Calculated properties

GGA-PBEsol run on Mn4FePt3 (Pmmm) finished: total magnetic moment per atom = 2.08 Bohr magnetons per atom
HISS run on Fe3Ir4Si (I4/mmm) finished: total magnetic moment per atom = 0.00 Bohr magnetons per atom
HSE run on NiNb2O6 (P-421m) finished: total magnetic moment per atom = 0.22 Bohr magnetons per atom
GGA-PBEsol run on CoPt3 (P4/nmm) finished: total magnetic moment per atom = 0.53 Bohr magnetons per atom [measured: Co0.25Pt0.75 (Pm-3m): saturation moment per atom 0.7 μB]